{"compound": "SrY2F8", "space_group": "C2/m", "system": "-0.5% uniaxial strain along [001]", "method": "PBEsol", "strain energy [meV per atom]": 0.138, "tension-positive uniaxial stress [GPa]": -0.682}
{"compound": "wurtzite InN", "space_group": "#186", "system": "-4.5% equibiaxial strain in (101̄0)", "method": "PET-OMAD-S (machine-learned potential)", "strain energy [meV per atom]": 41.92, "average in-plane stress (tensile positive) [GPa]": -9.750}
{"compound": "Mn3Co", "space_group": "Pm-3m", "system": "on the lattice of Mn3Ir", "method": "LAK", "net spin moment [μB per atom]": 3.5}
{"compound": "ZrCdIn₂ intermetallic", "space_group": "#123", "method": "WC", "DOS within ~0.2 eV of EF [states/eV per atom]": 0.344}
{"compound": "NaRbS (sodium rubidium sulfide)", "space_group": "#131", "method": "HSE06", "average volume per atom [Å^3/atom]": 33, "observed": "NaRbS (P4/nmm): volume = 27.78 Å³/atom (diffraction)"}
{"compound": "zinc-blende MnTe", "system": "at the lattice parameters of MgTe", "method": "PBEsol+SOC", "maximum local spin moment [μB]": 4.362, "largest orbital moment magnitude on any atom [μB]": 0.023, "observed": "unstrained MnTe (NiAs type, P63/mmc): ordered moment = 5 μB (for Mn)"}
{"compound": "N", "space_group": "#2", "method": "rVV10", "average volume per atom [Å^3/atom]": 19}
{"compound": "KAuO₂ (potassium gold oxide)", "space_group": "#63", "system": "-0.75% equibiaxial strain in (001)", "method": "r²SCAN", "strain energy [meV per atom]": 0.472, "average in-plane stress (tensile positive) [GPa]": -0.537}
{"compound": "Mg3Rh2PtIn3", "space_group": "P-62m", "method": "PBEsol+DMFT", "largest paramagnetic-state d-shell local moment at long times [μB]": 0.073, "largest instantaneous d-shell magnetic moment [μB]": 1.093, "quasiparticle mass enhancement 1/Z": 1.064}
{"compound": "Mg3BeP2N6", "space_group": "P1", "method": "sX-LDA", "calculated energy band gap [eV]": 5.1}
{"compound": "CdSnZn₂Te₄ (cadmium tin zinc telluride)", "space_group": "#12", "system": "+1% equibiaxial strain in (010)", "method": "HSE06", "DOS within ~0.2 eV of EF [states/eV per atom]": 0.119, "strain energy [meV per atom]": 1.445, "average in-plane stress (tensile positive) [GPa]": 0.881}
{"compound": "InCdCaNaBr₆", "space_group": "#146", "method": "HSE03+SOC", "calculated energy band gap [eV]": 2.9}
{"compound": "InBaGeH", "space_group": "#156", "method": "DD-RSH-CAM", "calculated direct band gap [eV]": 0.650}
{"compound": "MgBa₂SeO₆", "space_group": "#225", "method": "PBEsol", "remark": "doubtful", "mh* (harmonic average over directions) [mₑ]": 1.322}
{"compound": "RaSnF₆ (radium tin fluoride)", "space_group": "#148", "system": "P = 12 GPa", "method": "r²SCAN", "static k value": 7}
{"compound": "IrPt₃ intermetallic", "space_group": "#123", "method": "LDA", "DOS within ~0.2 eV of EF [states/eV per atom]": 1.595}